First-principles data

cubic potassium bismuthide; optB88-vdW; volume: 38.9 Å³ per atom [experimental value: K3Bi (P63/mmc): volume = 45.17 Å³/atom (diffraction)]